crystal  space group  system  functional  remark  result  observed
CdI2-type iron(II) iodide  -  -  r2SCAN  not the ground state  average DOS within approximately ±0.2 eV of the Fermi level 0.891 states/eV per atom; Fermi velocity averaged over the Fermi surface 1.401 10⁵ m/s; near-E_F spin polarization -100 %; max. atomic spin moment m_s 3.505 μB  ordered moment 3.7 μB (for Fe)
GeBi2Te4  -  neutral antisite bismuth on the germanium sublattice (Bi_Ge) in a sheet, under +1% of biaxial strain in its plane, 28-atom cell  r2SCAN  doubtful  work function Φ 4.40 eV  -
scandium gallium aluminum nitride (ScGaAl6N8)  C2/m  neutral missing nitrogen atom (v_N) (next to 4 Al, 1 Ga and 1 Sc), 48-atom cell  PBEsol  -  mean outward displacement of first-shell atoms from the defect site -0.007 Å; maximum atomic displacement in the host lattice 0.222 Å  -
GeBiSbTe4  R3m  2D slab, 1 layer  rev-vdW-DF2  doubtful  electron affinity (EA) 5.02 eV  -
Ga5PAs4  R3m  -  MACE-MPA-0 (machine-learned potential)  -  bulk elastic modulus 69 GPa  -
Ga3P2As  P3m1  (11-20) surface, 7.9 Å film  vdW-DF-cx  doubtful: it includes the strain energy of another functional's geometry  E_surf 0.87 J/m2  -
Pb2SSe  P4/mmm  (110) face, 12.0 Å film  PBEsol  -  electron affinity (EA) 3.52 eV  -
orthorhombic palladium monosilicide  -  neutral missing silicon atom (v_Si), 32-atom cell, Si-rich  PBEsol  -  formation energy 1.13 eV  -
1T-vanadium ditelluride  -  2D slab, 4 layers  vdW-DF-C09  -  work function Φ 4.82 eV  VTe2 (P-3m1): work function 4.7 eV (film, 1 layer, (001) face, 300 K, synchrotron photoemission)
GeSi9  Cm  neutral missing silicon atom (v_Si) (site 9 of 9), 30-atom cell, Si-rich  PBE  doubtful: it includes the strain energy of another functional's geometry  formation energy 3.14 eV  -
MoTe2  P21/m  sheet, 1 layer  PET-OMAD-S (machine-learned potential)  doubtful: it includes the strain energy of another functional's geometry  formation enthalpy -0.22 eV/atom  -
ScSbSe2Te  R3m  2D slab, 1 layer  HSE06  -  computed minimum direct band gap 1.023 eV  -
TaAsP  Cm  -  PET-MAD-S 1.6 (machine-learned potential)  -  bulk elastic modulus 136 GPa  -
intermetallic Cu4Al  R-3m  (0001) face, 10.4 Å film  WC  doubtful  DOS at E_F 0.380 states/eV per atom  -
SnSiO4  Cmmm  -  PBEsol  -  a 6.276 Å; length of lattice vector b 6.437 Å; c 2.956 Å; mass density 5.862 g/cc; average nearest-neighbor distance ⟨d_NN⟩ 1.839 Å; mean nearest-neighbour (NN) distance of silicon for a coordination number of 6 1.831 Å  -
BiAsO4  I41/a  (001) surface, 11.6 Å film  SevenNet-0 (machine-learned potential)  -  E_surf 0.44 J/m2  -
TiNbGe2  Cmmm  (010) surface, 9.4 Å film  PET-OMAD-S (machine-learned potential)  -  E_surf 1.13 J/m2  -
YAlSi  Cmcm  (110) surface, 14.8 Å film  PBEsol  -  work function Φ 4.05 eV  -
Cd3Zn2Se4Te  Cm  -  PET-MAD-S 1.6 (machine-learned potential)  -  formation enthalpy -0.75 eV/atom  -
titanium molybdenum nitride (Ti3MoN2)  Imm2  (010) face, 8.4 Å film  PBE  -  computed VBM–CBM gap 0.00 eV  -
HfNi3  P63/mmc  (0001) surface, 6.4 Å film  r2SCAN  doubtful: it includes the strain energy of another functional's geometry  E_surf 2.30 J/m2  -
Al5P3As2  R3m  tin replacing arsenic (Sn_As) (site 1 of 2), 1 in 8  mBJ  doubtful: the moment doesn't fit the electron count, so bands are partly filled on this k-mesh  net spin magnetization integrated over the cell 0.555 μB; max. atomic spin moment m_s 0.228 μB  -
intermetallic FeCo2  P-3m1  (0001) face, 6.2 Å film  MEAM (force field)  -  E_surf 1.96 J/m2  -
indium gallium aluminum nitride (InGa2Al2N5)  R3m  neutral interstitial copper atom (Cu_i), 30-atom cell  PBE+D3(BJ)  -  computed largest gap near E_F 0.245 eV; computed E_LUMO − E_HOMO 0.000 eV  -